At the HSE06+D3 level, SnPt4S3Se7 (P3m1) (-2.25% biaxial strain in the (0001) plane, other dimensions held) shows a computed Eg (direct) of 1.249 eV, an energy difference ΔE with respect to the unstrained lattice of 16.09 meV atom⁻¹ and a mean in-plane stress σ∥ (positive = tensile) of -5.601 GPa.
At the HLE16 level, C4H12F4O2Se2Sn2 (P-1) (at 4 GPa) shows a computed Eg (direct) of 4.135 eV.
According to rev-vdW-DF2, LaFCl2 (P63/mmc) (-1.6% biaxial strain in the (0001) plane) has an energy difference ΔE with respect to the unstrained lattice of 6.190 meV atom⁻¹ and a mean in-plane stress σ∥ (positive = tensile) of -2.631 GPa.
According to DFT-r2SCAN, Sr2SiGeH12 (R-3m) (+2.4% biaxial strain in the (0001) plane) has a volume per atom of 10.5 Å^3/atom.
According to DFT-r2SCAN, δ-AuSn (P63/mmc) (+0.75% uniaxial strain along [0001]) has a computed band gap of 0.00 eV. As measured, unstrained AuSn (B8_1, P63/mmc) has a band gap of 0 eV (a metal, no gap).
At the DFT-HSE06 level, ScGaAlN3 (P3m1) (+3.6% shear strain between [0001] and [11-20]) shows a computed Eg (direct) of 3.136 eV.
According to DFT-HSE06, Y6As2SbBi3 (C2/m) has a computed band gap of 0.00 eV.
According to DFT-r2SCAN, MnIr3Pd (Imm2) (remark: not the ground state) has an electronic DOS in a window of about ±0.2 eV centered on the Fermi energy of 0.887 states/eV per atom, a spin polarization near EF of 14.81 % and a highest spin moment of any atom of 3.296 μ_B.
According to DFT-HSE06, AgPbSeF (P4/nmm) (-1% biaxial strain in the (001) plane) has a unit cell dimension a of 4.105 Å, a c of 9.616 Å, a mass per unit volume of 8.466 g/cm³, an average nearest-neighbor distance of 2.663 Å, a shortest F–neighbor distance in the first coordination shell of 2.550 Å and a largest F–ligand distance in the first coordination shell of 2.550 Å.
According to DFT-PBEsol, Fe (Fm-3m) has a volume per atom of 9.9 Å^3/atom. Experimentally, it has a volume of 11.58 Å³/atom (diffraction).
According to DFT-PBEsol, SnBiTe3 (P21/m) has a volume per atom of 33.3 Å^3/atom.
At the DFT-r2SCAN level, AlCo2Cu4 (P1) shows an enthalpy of formation of -0.02 eV atom⁻¹.
According to DFT (LDA), Ca4Ni4Ga (C2/m) has an electronic DOS in a window of about ±0.2 eV centered on the Fermi energy of 0.556 states/eV per atom.
According to SOGGA, CuTa2Sb3 (P-4m2) has an electronic DOS in a window of about ±0.2 eV centered on the Fermi energy of 0.553 states/eV per atom, a VRH shear modulus G of 85.53 GPa, a VRH Young's modulus of 215.1 GPa, a second-order elastic constant C11 of 213.5 GPa, a second-order elastic constant C12 of 117.4 GPa and a second-order elastic constant C13 of 98.66 GPa.
At the DFT-PBEsol level, Cu2InGaS4 (I-42m) shows a strong optical absorption onset E_onset at 10 μm⁻¹ of 1.688 eV, a 589 nm reflectivity of 27.12 %, a n(589 nm) of 2.964, an absorption index k at 589 nm of 0.744, a n(193 nm) of 1.962 and an absorption index k at 193 nm of 2.065.
At the r²SCAN+rVV10 level, PbS (P63mc) (+2% biaxial strain in the (0001) plane) shows a volume per atom of 29.7 Å^3/atom. As measured, unstrained PbS (Fm-3m) has a volume of 25.86 Å³/atom (120 K, diffraction).
According to DFT-PBEsol, K2TaBr6 (Fm-3m) (+1.2% uniaxial strain along [110]) has a volume per atom of 30.8 Å^3/atom.
At the DFT (LDA) level, LaPtAuAl2 (P4/nmm) shows an electronic DOS in a window of about ±0.2 eV centered on the Fermi energy of 0.638 states/eV per atom.
According to AM05, HgCrF6 (R-3) has a total magnetic moment per atom of 0.25 μB/atom.
According to MACE-MPA-0 (machine-learned potential), Ta2O5 (Cmmm) (started as Cmmm) has a volume per atom of 14.2 Å^3/atom. Experiment gives Ta2O5 (Pmmm) a volume of 12.73 Å³/atom (diffraction).
According to AM05, rutile SnO2 (+3% biaxial strain in the (100) plane, other dimensions held) has an energy difference ΔE with respect to the unstrained lattice of 29.15 meV atom⁻¹ and a mean in-plane stress σ∥ (positive = tensile) of 12.24 GPa.
According to DFT-PBEsol, Ti3Cu5 (P4/mmm) has a total magnetic moment per atom of 0.13 μB/atom.
At the DFT-r2SCAN level, Ba2Ru2O7 (Fd-3m) (on the lattice of Ca2Ru2O7) shows an electronic DOS in a window of about ±0.4 eV centered on the Fermi energy of 0.648 states/eV per atom.
According to PBE0, K4Ca4AsP3 (P-1) (remark: doubtful: it includes the strain energy of another functional's geometry) has an energy per atom referenced to the I4mm atomic arrangement of -0.194 meV atom⁻¹.